Computed values

r²SCAN predicts that CsCl-type CsAu in Pm-3m has a calculated smallest direct gap of 1.879 eV. r²SCAN predicts that disodium peroxide in P4/mmm, #123 has a density of states within about 0.4 eV of the Fermi level of 0.448 states/eV per atom and an energy relative to the P-62m structure of 448.8 meV/atom. PBE0 predicts that Hg3SSe2 in I-4m2, #119 (on the lattice of Cd3SSe2) (remark: doubtful: the run may have ended in a false, metastable or unconverged electronic or spin state) has a calculated band gap of 0.29 eV. MACE-MPA-0 (machine-learned potential) gives Sb2V2P3Cl3 in Pmm2, #25 (at 1.5 GPa) a volume of 22.0 Å³/atom. GGA-PBEsol gives Cs2WTlF6 in Fm-3m an energy of formation of -2.13 eV/atom. MACE-MPA-0 (machine-learned potential) predicts that Hf2ZrSnO8 in R3m, #160 has a bulk modulus of 239 GPa. GGA-PBEsol gives cubic LaAlO3 in Pm-3m (+2% biaxial strain in the (111) plane) a volume of 11.1 Å³/atom. When unstrained LaAlO3 (Pm-3m) is measured, the volume is 11.08 Å³/atom (diffraction). PBE+D3(BJ) gives Sb2S3 in R-3m (-1.5% biaxial strain in the (0001) plane, other dimensions held) a mean distance to the nearest neighbour of 2.690 Å, a shortest distance from S to its first shell of neighbours of 2.650 Å and a longest distance from S to its first shell of neighbours of 2.854 Å. HSE gives Li2CoTiO4 in C2/m, #12 a net moment of 0.12 μB/atom. GGA-PBEsol gives Cd3SeTe2 in Cm a lattice constant a of 14.91 Å, a lattice constant b of 4.506 Å, a lattice constant c of 12.67 Å, a density of 5.787 g/cm³, a mean distance to the nearest neighbour of 2.724 Å and a β of the conventional cell of 115.1 °. rigid-ion Morse (force field) gives Mg2GeSiO6 in Cc, #9 (+2.4% biaxial strain in the (010) plane) a volume of 11.9 Å³/atom. HSE03 predicts that CdMnTe2 in Cm (remark: doubtful: the step to a band edge, which was taken from another method's bands, may not hold here) has a calculated band gap of 2.07 eV. When CdMnTe2 (alloy, F-43m) is measured, the band gap is 2.1 eV (293 K, optical absorption edge). GGA-PBE predicts that ordered TiSi0.5Ge0.5 in C2/m, #12 (+2.4% biaxial strain in the (001) plane, other dimensions held) has a mean distance to the nearest neighbour of 2.647 Å, a shortest distance from Ti to its first shell of neighbours of 2.618 Å and a longest distance from Ti to its first shell of neighbours of 3.170 Å. GGA-PBEsol gives ZrTiSi2 in Pmmm (remark: without LO-TO splitting) a top optical phonon of 373 cm-1. PET-OMAD-S (machine-learned potential) predicts that PdCd3 in Pm-3m (-1.5% uniaxial strain along [001]) (remark: without LO-TO splitting) has a top optical phonon of 174 cm-1. GGA-PBEsol predicts that PbSi4C5 in I-4, #82 has an energy of formation of 0.12 eV/atom.